First-principles data

Crystal; Symmetry; System; Method; Result; experimental value
Ba₂Ni₂Ga; P3̄m1; -; r²SCAN+rVV10; bulk modulus B 27 GPa; -
Ag₃Al₅; Cm; (100)-oriented surface; r²SCAN+rVV10; specific surface energy 1.11 J m-2; -
Sr₃Fe₂O₅; Immm; -; DFT-HSE06; "largest atomic magnetic moment 3.40 Bohr magnetons; magnetization 0.00 T; lowest energy among non-FM spin configurations, referenced to FM -106 meV per magnetic atom"; ordered moment = 2.76 μB (for Fe, 1.4 K, neutron powder diffraction)
NaNb2TeSe3; P3m1; -; r²SCAN+rVV10; average volume per atom 23.1 Å³ per atom; -
Tb₂(CN₂)₃; R3̄c; -; DFT-r2SCAN; "D_calc 4.01 g cm⁻³; energy relative to competing phases 19 meV per atom"; -
Er2Pd2Pt4B; P4/mmm; -; DFT-r2SCAN; formation enthalpy -1.01 eV per atom; -
CoNiGa₂; Fm3̄m; -; DFT-r2SCAN; bulk modulus B 172 GPa; -
In3GaSb4; I-42m; -; r²SCAN+rVV10; magnetization M 0.00 μB/atom; -